| crystal | space group | system | method | remark | result | lab value |
|---|---|---|---|---|---|---|
| Zr2NbN3 | P-3m1, trigonal | (11-20) biaxial strain, ε = +1.2% | PET-OMAD-S (machine-learned potential) | - | E(ε) − E(0) 4.542 meV/atom; mean in-plane stress σ_∥ (positive = tensile) 5.301 GPa | - |
| ordered GeZr0.5Ti0.5O3 | I4mm, tetragonal | - | DFT (r2SCAN) | - | electron effective mass 0.43 m₀ | - |
| ordered Sc0.75In0.25N | Pmmm, orthorhombic | - | DFT-PBE | doubtful | static relative permittivity 58.0 | - |
| Sn2GeSiO8 | P2/m | +2.25% biaxial strain in the (001) plane | r²SCAN+D3(BJ) | - | calculated smallest direct gap 1.584 eV | - |
| Tl2TeCl6 | Fm-3m, cubic | +1% uniaxial deformation along [001] | PET-MAD-S 1.6 (machine-learned potential) | - | E(ε) − E(0) 0.149 meV/atom; tension-positive uniaxial stress 0.170 GPa | - |
| In2Pb | Fm-3m, cubic | - | SCAN | doubtful | mean density of states in a window of roughly ±0.2 eV centred on E_F 0.238 states/eV per atom | - |
| rutile germanium oxide | - | - | rigid-ion Morse (force field) | - | volume 9.4 Å³ per atom | volume = 9.23 Å³/atom (diffraction) |
| LiBPbO4 | I-4, tetragonal | - | DFT-PBE | without LO-TO splitting | highest-frequency Γ mode without LO–TO splitting 877 1/cm | - |
| In3TeSeS | Cm, monoclinic | +2% equibiaxial strain in (100), other strain components zero | PBE+D3(BJ) | - | hole effective mass (harmonic mean over directions) 0.219 m₀; E(ε) − E(0) 4.052 meV/atom; mean in-plane stress σ_∥ (positive = tensile) 0.999 GPa | - |
| ZrCo6Ge3Si3 | P-6m2 | - | DFT-PBEsol | - | E_f -0.57 eV per atom | - |
| trigonal tellurium | P3_121, trigonal | - | DFT-PBEsol | without LO-TO splitting | highest-frequency Γ mode without LO–TO splitting 126 1/cm | highest zone-centre phonon = 142 cm⁻¹ (crystalline tellurium, Raman scattering) |
| In2CdMnCl6 | R3 | - | MACE-MPA-0 (machine-learned potential) | doubtful: it relaxed to a cell whose proportions differ from the given one's by over 8% | min. optical phonon freq. at Γ (imag. as negative) 35.81 1/cm | - |
| NbVW2 | P2/m, monoclinic | +1.2% uniaxial deformation along [010] | SevenNet-l3i5 (machine-learned potential) | - | E(ε) − E(0) 1.010 meV/atom; tension-positive uniaxial stress 1.704 GPa | - |
| Ba4MnRe2O12 | R-3m, rhombohedral | - | PBE+U | - | volume 14.4 Å³ per atom | - |
| Pb2HfSnO6 | P4/mmm, tetragonal | - | DFT-PBE | - | electron effective mass 0.31 m₀ | - |
| AgCuIn2 | Pmm2, orthorhombic | - | MACE-MPA-0 (machine-learned potential) | - | min. optical phonon freq. at Γ (imag. as negative) 37.05 1/cm | - |